formula	symmetry	case	functional	remark	result	lab value
Cu3 Ga2 In1 S3 Se3	P31m, no. 157	-	PBE	doubtful: it includes the strain energy of another functional's geometry	energy of mixing ΔE_mix (reference states: CuInSSe and CuGaSSe, both in space group P3m1) -3.644 meV atom⁻¹	-
rhombohedral MoB2	-	-	PBEsol	-	cell volume per atom 9.0 Å3/atom	MoB2 (P6/mmm): volume 8.27 Å³/atom (diffraction)
VMoS2Se2	P-6m2	under +2.4% of biaxial strain in the (0001) plane (on the ordered crystal's own axes)	PBE+D3(BJ)	-	lattice parameter a 3.284 Å; c-axis lattice parameter 12.13 Å	-
Co1 Ni1 Si4	R-3m, no. 166	neutral H interstitial, 24-atom cell, from the pure elements	PBE	doubtful: it includes the strain energy of another functional's geometry	energy of formation 1.25 eV	-
ordered Ga0.6Al0.4As (100)	Imm2, no. 44	4.1 Å film	PET-OMAD-S+D3(BJ) (machine-learned potential)	-	surface energy σ 0.86 J m⁻²	-
C3 Nb1 Ta2	P-3m1, no. 164	-	PBE	-	DOS near EF (about ±0.4 eV) 0.327 states/eV per atom	-
Cr1 S2 Si1 Te1	-	two-dimensional (2D) nanosheet	HSE06	not the ground state	electron affinity (EA) 4.26 eV	-
rocksalt SnSe	-	Bi dopant on a Sn site, 1 in 16	SevenNet-0 (machine-learned potential)	-	ΔE_sub 0.30 eV	-
fcc Ag (110)	-	8.5 Å film	revPBE	-	vacuum work function 4.02 eV	work function 4.1 eV ((110) face, recommended value from a review of measurements)
Al1 In2 Sb3 (100)	I-4m2, no. 119	4.6 Å film	PBE	-	VBM depth below vacuum 4.86 eV	-
chalcopyrite CuGaTe2	-	-	PET-OMAD-S (machine-learned potential)	-	heat of formation -0.22 eV per atom	formation enthalpy -168.2 kJ/mol
Cd1 Cl2	R-3m, no. 166	two-dimensional (2D) nanosheet, 2 layers	HSE06@PBE	-	electron affinity (EA) 3.91 eV	-